Computed values

When B6 Nb1 W2 (#166) is calculated with r2SCAN, the formation energy is -0.31 eV per atom.

We ran WC on Ge3 Si1 Sn2 (#156) and found that its density of states within about 0.2 eV of the Fermi energy is 0.063 states/eV per atom.

When SrZnC2N4 (Cmcm) is calculated with HSE06, the calculated E_gap is 4.35 eV.

When ordered Ge₀.₅Sn₀.₅VC (#156) (at the lattice parameters of GeSi₂C₂Sn) is calculated with HSE06 (remark: doubtful: the cells may be in different spin or electronic states, so their differences needn't come from the stated change), the density of states within about 0.2 eV of the Fermi energy is 0.432 states/eV per atom.

When Co3 Mo1 (#221) is calculated with r2SCAN+rVV10, the V/N is 11.2 Å³ per atom. Measurements on Co3 Mo1 (P63/mmc) find a volume of 11.69 Å³/atom (diffraction).

We ran PBEsol on MgHf2C (P63/mmc) and found that its electrical resistivity at 300 K is 25.7 micro-ohm cm.

When Co2 Mn1 Sn3 (#65) ((100) plane strained biaxially by +1%) is calculated with PBEsol+DMFT, the maximum long-time d-shell magnetic moment in the paramagnetic phase is 3.032 Bohr magnetons and the maximum instantaneous local moment of a d shell is 3.272 Bohr magnetons.

We ran SevenNet-0 (machine-learned potential) on Sn2Cd2SeTe3 (Pm) and found that its elastic Debye temperature θ_D is 103.2 K.

We ran r2SCAN on Ba1 Se2 Sr5 Te4 (#12) (remark: doubtful) and found that its CBM effective mass is 0.39 m0.

We ran PET-MAD-S 1.6+D3(BJ) (machine-learned potential) on InGa2Al3Sb6 (P3m1) and found that its formation energy is -0.21 eV per atom.

When HfSiO₄ (hafnium(IV) silicate) (#141) ((001) plane strained biaxially by -3%) is calculated with r2SCAN, the calculated E_gap is 6.20 eV. In experiments on unstrained HfSiO4 (amorphous), the band gap is 6.0 eV.

When MnP-type nickel monogermanide ((010) plane strained biaxially by +0.8%) is calculated with PBEsol, the density of states within about 0.2 eV of the Fermi energy is 0.311 states/eV per atom, the strain energy E_s is 0.556 meV atom⁻¹ and the average in-plane stress (tensile positive) is 0.804 GPa.